Task: estimate the PBE result for tetragonal zirconium oxysulfide (P4/nmm, no. 129) (-0.75% (001) biaxial strain).
Answer: volume 13.8 Å³/atom
Measurements on unstrained ZrOS (P213) find a volume of 15.40 Å³/atom (diffraction).

Task: estimate the PBE result for monoclinic tungsten trioxide (P2₁/c, no. 14) (under uniaxial strain of +2% in the [100] direction) (remark: doubtful).
Answer: hole mass (harmonic mean over directions) 1.732 m_e

Task: estimate the PBE result for ZrTaSi4 (F222) (+1% uniaxial strain along [001]).
Answer: volume 15.7 Å³/atom

Task: estimate the PBE+D3(BJ) result for CaB₂I₈ (P-3m1, no. 164).
Answer: electron effective mass 0.38 m_e

Task: estimate the PBEsol result for Cd₇S₅Se₂ (I-4m2, no. 119).
Answer: electron effective mass 0.09 m_e

Task: estimate the MACE-MPA-0 (machine-learned potential) result for CoFe₂Mn (Pmmm, no. 47) (-2.25% uniaxial deformation along [100], cell otherwise fixed).
Answer: energy relative to the unstrained cell 4.191 meV/atom and uniaxial stress, positive in tension -5.193 GPa

Task: estimate the PET-OMAD-S+D3(BJ) (machine-learned potential) result for defect chalcopyrite cadmium gallium telluride (+1% (100) biaxial strain).
Answer: energy relative to the unstrained cell 1.002 meV/atom and mean in-plane stress, positive in tension 0.527 GPa

Task: estimate the PBEsol result for sodium bifluoride (R-3m, no. 166).
Answer: volume 11.9 Å³/atom
In experiments on NaHF2 (R-3m), the volume is 11.98 Å³/atom (diffraction).

Q: What does PET-OMat-S+D3(BJ) (machine-learned potential) give for ZnKP (P6₃/mmc, no. 194) (+1% (0001) biaxial strain)?
A: The volume is 24.1 Å³/atom.
Measurements on unstrained ZnKP (P63/mmc) find a volume of 24.48 Å³/atom (diffraction).

Task: estimate the PBE result for Nb₂CN (P4/nmm, no. 129) (-2.4% uniaxial deformation along [001], cell otherwise fixed).
Answer: density of states within about 0.2 eV of the Fermi level 0.417 states/eV per atom and uniaxial stress, positive in tension -17.47 GPa

Q: What does PET-OMAD-S (machine-learned potential) give for SnGe₃Se₄ (C2/m, no. 12)?
A: The shear modulus (Hill average) is 28.80 GPa, the Young's modulus (Hill average) is 73.18 GPa, the Poisson's ratio (Hill average) is 0.270, the longitudinal speed of sound in a polycrystal is 3.911 km/s, the transverse speed of sound in a polycrystal is 2.194 km/s and the elastic Debye temperature is 257.0 K.

Task: estimate the MACE-MPA-0 (machine-learned potential) result for Sn₂Ni₃Ag₃ (P-4m2, no. 115).
Answer: lowest optical phonon at the zone centre (negative if imaginary) 26.42 cm⁻¹

Task: estimate the PBE result for magnesium oxide (+1.6% (111) biaxial strain).
Answer: energy relative to the unstrained cell 5.312 meV/atom and mean in-plane stress, positive in tension 5.707 GPa

Q: What does Stillinger-Weber (force field) give for a sheet of WTe2?
A: The mean in-plane Young's modulus of the sheet is 83.70 N/m.

Q: What does HSE06 give for SnGeSb₂Te₅ (Cm, no. 8)?
A: The calculated band gap is 0.00 eV.

Q: What does PET-MAD-S 1.6 (machine-learned potential) give for a 2D sheet of MoSTe (uniaxial strain of -1% parallel to the shortest primitive vector)?
A: The energy relative to the unstrained cell is 0.835 meV/atom and the uniaxial stress, positive in tension is -0.863 N/m.